Within r2SCAN+D3(BJ)-ATM, Zr<sub>2</sub>Pt<sub>2</sub>GaBi (#122) (-1% (110) biaxial strain) is found to have a volume of 20.9 Å³ per atom.
Within DFT (PBEsol), Rh<sub>3</sub>Ni<sub>2</sub> (#166) is found to have a volume of 12.4 Å³ per atom.
Within PET-OMat-S (machine-learned potential), CdSnSTe (Pm) is found to have a volume of 29.4 Å³ per atom.
Within WC, LaFeO3 (R-3c) (spins parallel) is found to have a volume of 11.3 Å³ per atom. Experiment gives LaFeO3 (Pnma) a volume of 12.14 Å³/atom (275 K, diffraction).